Computed values

At the r²SCAN level, HoRhCuSi2 (P4/nmm) shows a ΔE_f of -0.91 eV atom⁻¹.

At the r²SCAN level, NiRhO4 (P2/m) shows a ΔE_f of -0.88 eV atom⁻¹.

At the r²SCAN+U fit to orders level, He2CoFeF6 (P2/m) shows a spin-wave bandwidth from exchange constants fitted to magnetic orderings of 106 meV, a Weiss temperature θ from a fit to spin-configuration energies of -819 K, a spin-wave velocity (total-energy mapping) of 30.2 km/s and a mean-field T_N from exchange constants fitted to magnetic orderings of 784 K.

At the r²SCAN level, Li5Nd4LuSe2S8 (R-3m) shows a ΔE_f of -2.01 eV atom⁻¹.

At the HSE06 level, Cs2Hg6Te7 (P42nm) shows a calculated band gap of 0.81 eV.

According to r²SCAN+U, CrVMoO6 (P42nm) has a density ρ of 5.27 g/cc.

At the PBE level, LaSn (Cmcm) shows a ΔE_f of -0.81 eV atom⁻¹.

At the r²SCANh level, Ca2TiO4 (Fd-3m) shows a calculated band gap of 5.42 eV.

At the r²SCAN level, Mn3Fe5As4 (Pm) shows a ΔE_f of -0.16 eV atom⁻¹.

According to r²SCAN+rVV10, Ge3Sb2O9 (P63/m) has a V/N of 14.7 Å3/atom. Measurements on it find a volume of 14.83 Å³/atom (diffraction).

At the r²SCAN level, LiGdSn2 (Cmcm) shows a magnetic moment of 0.00 μ_B/atom.

At the r²SCAN level, Zr6Co22Al (Fm-3m) shows a ΔE_f of -0.22 eV atom⁻¹.